{"compound": "F6 Mg1 Sn1", "space_group": "R-3, No. 148", "method": "r²SCAN", "theoretical density [g cm⁻³]": 3.98, "energy above the lowest-energy combination of other phases [meV/atom]": -94, "E_coh per atom [eV atom⁻¹]": 4.45}
{"compound": "β-AgGaO2", "method": "HSE", "calculated direct gap E_g^dir [eV]": 1.93, "calculated electronic band gap E_g with SOC included [eV]": 1.75, "experimental value": "band gap 2.19 eV (powder), band gap 2.2 eV (powder)"}
{"compound": "Bi2 In1 S4", "space_group": "R-3m, No. 166", "method": "r²SCAN+rVV10", "bulk elastic modulus [GPa]": 36}
{"compound": "orthorhombic MgGeN2", "system": "(010) slab", "method": "HSE06, as a correction to r²SCAN+rVV10", "ionisation energy (IE) of the most stable crystal face calculated with HSE06 [eV]": 6.42, "HSE06 electron affinity [eV]": 2.24}
{"compound": "ordered Ag2Ge0.75Si0.25SeS2", "space_group": "Cm, No. 8", "method": "r²SCANh", "V/N [Å^3/atom]": 23.3}
{"compound": "BaPt4Ge2", "space_group": "P42/mnm", "method": "r²SCAN+rVV10", "V/N [Å^3/atom]": 18.2}
{"compound": "Ni3 Sc2 Si1", "space_group": "P6_3/mmc, No. 194", "method": "r²SCAN", "total magnetic moment per atom [Bohr magnetons per atom]": 0.00}
{"compound": "Cd2 Hg13", "space_group": "R-3m, No. 166", "method": "r²SCAN+rVV10", "theoretical density [g cm⁻³]": 12.47, "E_coh per atom [eV atom⁻¹]": 0.78, "DOS at the Fermi level [per eV per atom]": 0.34}
{"compound": "SnGeO4", "space_group": "Cmmm", "method": "r²SCAN", "remark": "no self-trapped carrier was found", "electron self-trapping energy [eV]": 0.00, "electron self-trapping energy at a metal or metalloid site [eV]": 0.00}
{"compound": "C1 F1 O3 Tl3", "space_group": "P2_1, No. 4", "method": "r²SCAN+rVV10", "formation energy from the elements [eV atom⁻¹]": -1.41}
{"compound": "O9 Sb2 Si3", "space_group": "P6_3/m, No. 176", "system": "scheme: MBD-FI, parts: layers", "method": "HSE06 without dispersion (on r²SCAN+D4's structures)", "exfoliation energy per unit area from dispersion-uncorrected HSE06 [meV Å⁻²]": 14.9}
{"compound": "Ge19 I4 Sb4", "space_group": "P-43n, No. 218", "method": "HSEsol", "formation energy from the elements [eV atom⁻¹]": -0.10}
{"compound": "O8 Sr1 Zn7", "space_group": "P3m1, No. 156", "system": "(11-20) slab", "method": "r²SCAN", "E_vac − E_VBM [eV]": 5.27}
{"compound": "Ba2 O5 Y2", "space_group": "C2/m, No. 12", "method": "HSE", "calculated direct gap E_g^dir [eV]": 4.52, "calculated electronic band gap E_g with SOC included [eV]": 4.35}
{"compound": "In1 La3 N1", "space_group": "Cmcm, No. 63", "system": "(130) slab", "method": "r²SCAN", "E_vac − E_F [eV]": 2.68}
{"compound": "Ni8As2P", "space_group": "C2/m", "method": "r²SCAN", "formation energy from the elements [eV atom⁻¹]": -0.26}